{"compound": "Ba3Ta2O8", "space_group": "R-3m", "method": "PBEsol", "volume [A^3/atom]": 17.1}
{"compound": "SnCd4Se5", "space_group": "Imm2", "method": "r2SCAN+D3(BJ)", "volume [A^3/atom]": 30.0}
{"compound": "AlHgAgTe3", "space_group": "Cm", "method": "r2SCAN+rVV10", "volume [A^3/atom]": 31.7}
{"compound": "BaSiF6", "space_group": "Fm-3m", "measured": "BaSiF6 (R-3m): volume = 13.08 Å³/atom (diffraction)", "method": "r²SCAN", "volume [A^3/atom]": 19.6}
{"compound": "SnAu2MgSe3Te", "space_group": "Cm", "method": "sX-LDA", "volume [A^3/atom]": 27.3}
{"compound": "In2AuAg", "space_group": "Amm2", "method": "PET-OMat-S (machine-learned potential)", "volume [A^3/atom]": 21.9}
{"compound": "AuHf", "space_group": "P4/mmm", "method": "MACE-MPA-0 (machine-learned potential)", "volume [A^3/atom]": 19.4}
{"compound": "SnMg4Se5", "space_group": "Immm", "method": "optB88-vdW", "volume [A^3/atom]": 22.9}
{"compound": "Sn4SeS3", "space_group": "Cm", "method": "rVV10", "volume [A^3/atom]": 26.4}
{"compound": "HgO2", "space_group": "Pa-3", "system": "at 15 GPa", "measured": "HgO2 (Pbca) at ambient pressure: volume = 14.62 Å³/atom (diffraction)", "method": "r²SCAN", "volume [A^3/atom]": 12.4}
{"compound": "ZnCd3SeTe3", "space_group": "R3m", "method": "PET-OMAD-S (machine-learned potential)", "volume [A^3/atom]": 31.1}
{"compound": "ZrVS3Te", "space_group": "P3m1", "method": "HSE06+D3(BJ)", "volume [A^3/atom]": 21.3}
{"compound": "Pt2RuNb", "space_group": "P4/mmm", "method": "TM", "volume [A^3/atom]": 15.0}
{"compound": "NaZr2BiTe2", "space_group": "R-3m", "system": "at 3 GPa", "method": "LDA", "volume [A^3/atom]": 25.3}
{"compound": "PtS2", "space_group": "P63mc", "measured": "PtS2 (P-3m1): volume = 18.26 Å³/atom (diffraction)", "method": "rev-vdW-DF2", "volume [A^3/atom]": 19.2}
{"compound": "Cu2Pt3", "space_group": "R-3m", "system": "at 16 GPa", "method": "r²SCAN", "volume [A^3/atom]": 13.1}